Simulation summary

r2SCAN predicts that CoLu₁₂O₂₈Ta₃ in P1, no. 1 has a bulk modulus of 158 GPa.
r2SCAN predicts that BiCl₄Na in P2/c, no. 13 has a bulk modulus of 21 GPa.
r2SCAN predicts that PtRuV₂ in Cmmm, no. 65 has a bulk modulus of 244 GPa.
r²SCAN+rVV10 gives InS₂Tl-II a bulk modulus of 58 GPa.
r2SCAN predicts that GeNi₈ in I4/mmm, no. 139 has a bulk modulus of 211 GPa.
r2SCAN gives InZr4Te8 in R-3m a bulk modulus of 17 GPa.
When O3SiSr (Pm-3m) is measured, the bulk modulus is 211 GPa (diamond-anvil cell P-V data). r2SCAN gives cubic perovskite O₃SiSr a bulk modulus of 229 GPa.
r2SCAN gives Au₃Pd₄ in Immm, no. 71 a bulk modulus of 172 GPa.
Experiment gives TiNi (B2, Pm-3m) a bulk modulus of 140 GPa. r2SCAN predicts that TiNi in P-3 has a bulk modulus of 166 GPa.
PBEsol gives NiRh₂Tb₂ in Cmce, no. 64 a bulk modulus of 128 GPa.
r2SCAN predicts that Ba3Nb2S7 in I4/mmm has a bulk modulus of 74 GPa.
r²SCAN+rVV10 predicts that Pb₃Y₅ in P6₃/mcm, no. 193 has a bulk modulus of 65 GPa.
r2SCAN predicts that Co3Al3Si in R-3m has a bulk modulus of 172 GPa.
r2SCAN gives Hf₂N₂Zr in P3̄c1, no. 165 a bulk modulus of 218 GPa.
r2SCAN gives BaO₆SiTe in P312, no. 149 a bulk modulus of 117 GPa.
PBEsol gives D019 Ir₃W a bulk modulus of 388 GPa.